Computed values

Calculations on CdZn3O4 (P-4m2) (-0.5% uniaxial strain along [001]) with MACE-MPA-0 (machine-learned potential) yield an E(ε) − E(0) of 0.053 meV atom⁻¹ and an axial stress under uniaxial loading (tensile positive) of -0.250 GPa.
With PBEsol, we obtain for In3Ga3As4Bi2 (P3m1) (remark: without LO-TO splitting) a maximum zone-center phonon frequency (no LO-TO splitting) of 238 cm-1.
Calculations on hexagonal zinc telluride (P6₃mc, #186) with AM05 yield an atomic volume of 28.2 Å³/atom. When ZnTe (P63mc) is measured, the volume is 27.59 Å³/atom (diffraction).
With PET-OMat-S+D3(BJ) (machine-learned potential), we obtain for monoclinic WAlO₄ (C2/m, #12) (biaxially strained by +0.5% in the (010) plane) (remark: doubtful) an atomic volume of 10.5 Å³/atom. When unstrained WAlO4 (C2/m) is measured, the volume is 9.78 Å³/atom (diffraction).
Calculations on rhombohedral In₅Al₂P₄As₃ (R3m, #160) (biaxially strained by +1.6% in the (0001) plane) with HSE06 (remark: without LO-TO splitting) yield a maximum zone-center phonon frequency (no LO-TO splitting) of 437 cm-1.
Calculations on La2YCu3O6 (C2/m) with r²SCAN yield a largest normal-mode wavenumber at the simulation cell's Brillouin-zone center of 663.5 cm-1 and an alloy formation enthalpy from the R3̄m parent compounds LaCuO₂ and YCuO₂ of 8.320 meV atom⁻¹.
With HSE06, we obtain for rhombohedral Na₂BaSnCl₆ (R3, #146) a density of 2.854 g/cm^3, an average nearest-neighbor distance ⟨dNN⟩ of 2.799 Å, a lattice parameter along the a axis of 7.366 Å, a lattice parameter c of 19.12 Å and an average distance from the Ba site to its 6 nearest neighbors of 3.082 Å.
Calculations on orthorhombic Al₃BP₃Sb (Pmm2, #25) with HSE03+SOC yield a density of states within about 0.4 eV of the Fermi energy of 0.047 states/eV per atom.